DFT results

Crystal, Symmetry, Case, Functional, Remark, Result
Ba3PN, Pnma, -, r²SCAN+rVV10, -, magnetic moment per atom 0.0 Bohr magnetons per atom
BPd8Rh, P-31m, -, r²SCAN, -, largest atomic magnetic moment 1.38 μ_B; magnetization 0.22 T; unsigned degree of spin polarisation at EF 64 %; energy advantage of parallel spin alignment over the best alternative arrangement 8 meV per magnetic atom
K2PtF4, C2/m, -, r²SCAN+rVV10, -, ρ_calc 4.96 g/cc; decomposition energy (negative if stable) 69 meV atom⁻¹; cohesive energy (E_coh) 3.98 eV/atom
Pt3Te2, R32, -, r²SCAN, -, volume 21 A^3/atom
AcBrS, P6_3mc, -, r²SCAN+rVV10, -, incompressibility 29 GPa; G 14 GPa; tensile modulus 36 GPa
LaNi2Si2, I4/mmm, (103) surface, RPBE, -, E_ads(H) from RPBE -0.35 eV; E_ads(N) from RPBE -0.86 eV; hydrogen adsorption energy minus nitrogen adsorption energy calculated with the RPBE functional 0.50 eV
half-Heusler PbPdZr, -, (110) surface plane, r²SCAN+rVV10, -, surface energy γ 1.8 J/m2
"WSe2 with Nb impurities at 10^20.7 cm⁻³, grown at 600 °C under conditions corresponding to 0.7 on a scale from anion-poor (0) to anion-rich (1)", -, -, VASP (PBEsol with hybrid band edges), an upper limit, log10(compensating charge concentration [cm^-3]) 12
CdF6SrZn, Aea2, -, "a hybrid's calculation of manganese's light (HSE06 ΔSCF on r²SCAN+U's structure, scaled to measurement)", -, photon energy of Mn(II) emission 2.20 eV
ClRbSnTe, Pmn2_1, -, HSE06, -, volume 36 A^3/atom
Al2C3N6, C2/m, -, the learned potential PET-MAD, -, energy of the lowest-lying other structure found minus that of the crystal (machine-learning interatomic potential at its own optimised geometries) 80 meV atom⁻¹
ISSm, R-3m, -, rev-vdW-DF2, -, E_form -1.9 eV/atom
LaRh6Si4, P-6m2, (20-21) surface, "learned potential, on a structure that it relaxed and DFT didn't", -, "ΔE_ads of N* (MLFF energy, MLFF-optimised geometry) -0.14 eV; ΔE_ads of O* (MLFF energy, MLFF-optimised geometry) -0.92 eV; MLIP adsorption energy difference (N minus O) at MLIP-optimized geometries 0.78 eV"
KMg2Pt, Cmcm, -, r²SCAN+rVV10, -, ρ_calc 4.38 g/cc; decomposition energy (negative if stable) 194 meV atom⁻¹; cohesive energy (E_coh) 3.00 eV/atom; N(EF) 0.43 per eV per atom
AlCu2, Cmcm, -, r²SCAN, -, volume 12 A^3/atom
LiIr2Al, Fm-3m, (100) surface, r²SCAN, -, work function Φ 3.7 eV